When Rb2CdSnO4 (space group I-4) is calculated with r2SCAN, the static dielectric constant is 10.6.
When a (1 0 0) slab of Hg₆Tl (space group P4/mmm, No. 123) is calculated with r2SCAN, the surface energy is 0.25 J/m².
We ran r2SCAN+U on K2NaMoF6 (space group Fm-3m) (remark: the magnetic order is undecided) and found that its magnetic moment is 0.30 μB per atom.
When LaPd (space group Cmcm, No. 63) is calculated with linear response in r2SCAN, the electron-phonon coupling λ in r2SCAN, with any correction for spin-orbit coupling is 0.45.
When AgBe₂GaS₄ (space group I4̄2m, No. 121) is calculated with r2SCAN, the shear modulus is 39 GPa and the Young's modulus is 100 GPa.
When CaLaCrVO₆ (space group Pc, No. 7) is calculated with r2SCAN, the volume is 11.3 Å³ per atom.
In experiments on CsCeSiSe4 (phase not stated), the density is 4.727 g/cm³ (single crystal, orthorhombic, calculated from X-ray cell). We ran r2SCAN on CsCeSiSe₄ (space group P2₁2₁2₁, No. 19) and found that its density is 4.55 g/cm³, its energy above competing phases is -53 meV/atom and its cohesive energy is 4.28 eV/atom.
We ran Boltzmann equation in r2SCAN+rVV10 on tin sesquiselenide (Sn₂Se₃) (space group Pnma, No. 62) and found that its share of the lattice thermal conductivity that is tunnelling between modes at 300 K by the Boltzmann equation in r2SCAN is 10.66 %, its ratio of the best direction's lattice thermal conductivity to the worst's at 300 K by the Boltzmann equation in r2SCAN is 5.59, its lattice thermal conductivity in its worst direction at 300 K by the Boltzmann equation in r2SCAN is 0.52 W/(m K), its mean width of the phonons, as a share of their frequency, at 300 K by the Boltzmann equation in r2SCAN is 2.36 % and its mean lattice thermal conductivity at 300 K by the Boltzmann equation in r2SCAN is 1.37 W/(m K).
When Ta₂Pt₃Se₈ (space group Pbam, No. 55) is calculated with Boltzmann equation in r2SCAN, the share of the lattice thermal conductivity that is tunnelling between modes at 300 K by the Boltzmann equation in r2SCAN is 1.17 %, the ratio of the best direction's lattice thermal conductivity to the worst's at 300 K by the Boltzmann equation in r2SCAN is 11.31, the lattice thermal conductivity in its worst direction at 300 K by the Boltzmann equation in r2SCAN is 1.52 W/(m K), the mean width of the phonons, as a share of their frequency, at 300 K by the Boltzmann equation in r2SCAN is 0.75 % and the mean lattice thermal conductivity at 300 K by the Boltzmann equation in r2SCAN is 6.93 W/(m K).
When SnTa₂Se₄ (space group Imm2, No. 44) is calculated with r2SCAN+rVV10, the shear modulus is 31 GPa and the Young's modulus is 77 GPa.
As measured, AgInSe2 (I-42d) has a thermal conductivity of 3 W/(m K) (298 K). When CuAu-ordered silver indium selenide (space group P4̄m2, No. 115) is calculated with Boltzmann equation in r2SCAN, the share of the lattice thermal conductivity that is tunnelling between modes at 300 K by the Boltzmann equation in r2SCAN is 7.47 %, the ratio of the best direction's lattice thermal conductivity to the worst's at 300 K by the Boltzmann equation in r2SCAN is 1.49, the lattice thermal conductivity in its worst direction at 300 K by the Boltzmann equation in r2SCAN is 0.88 W/(m K), the mean width of the phonons, as a share of their frequency, at 300 K by the Boltzmann equation in r2SCAN is 6.08 % and the mean lattice thermal conductivity at 300 K by the Boltzmann equation in r2SCAN is 1.17 W/(m K).
When CsAu2In2 (space group C2/m) is calculated with r2SCAN (remark: with spin-orbit coupling), the energy above competing phases is 41 meV/atom.
When WZnAl2 (space group I4/mmm) is calculated with PBEsol with the coupling to phonons, with spin-orbit coupling, the Sommerfeld coefficient γ, with spin-orbit coupling is 0.81 mJ/(mol K²).
When DyAgTe2 (P-421m) is measured, the density is 7.5 g/cm³ (tetragonal, AgGdTe2 type, X-ray). We ran HSEsol on DyAgTe₂ (space group P4̄2₁m, No. 113) and found that its density is 7.66 g/cm³ and its energy above competing phases is -9 meV/atom.
We ran r2SCAN+rVV10 on a (1 5 0) slab of Hf₂CuSi₄ (space group Cmcm, No. 63) and found that its work function is 4.66 eV.
We ran r2SCAN on MgZr₂ (space group R3̄m, No. 166) and found that its magnetic moment is 0.00 μB per atom.
We ran r2SCAN+rVV10 on sodium octahydrotriborate (NaB₃H₈) (space group Pmn2₁, No. 31) and found that its density is 1.10 g/cm³, its energy above competing phases is 56 meV/atom and its cohesive energy is 3.44 eV/atom.
When YZr₃Ir₂ (space group Fd3̄m, No. 227) is calculated with r2SCAN, from the optical spectrum, the plasma energy of the free electrons is 1.99 eV.
When Sr₃Pd₃Cd (space group Cmcm, No. 63) is calculated with r2SCAN, the bulk modulus is 50 GPa.
We ran HSE06 with spin-orbit coupling on LaCCl (space group C2/m, No. 12) and found that its calculated band gap is 0.00 eV.
We ran r2SCAN+U, with HSE06's ε∞ on CuHgMn₂O₆ (space group C2/m, No. 12) and found that its highest vibration at Γ, with the longitudinal shift is 717 cm⁻¹ and its static birefringence is 1.03.
Measurements on La3Re2O10 (C2/m) find a volume of 13.31 Å³/atom (diffraction). When La₃Re₂O₁₀ (space group C2/m, No. 12) is calculated with r2SCAN, the volume is 13.3 Å³ per atom.
We ran r2SCAN+rVV10 on La₂Sc₂O (space group P4/mmm, No. 123) and found that its bulk modulus is 63 GPa.
When Sm₂O₂(CN₂) (space group P3̄m1, No. 164) is calculated with r2SCAN (remark: 4f moments left out), the magnetic moment is 0.00 μB per atom.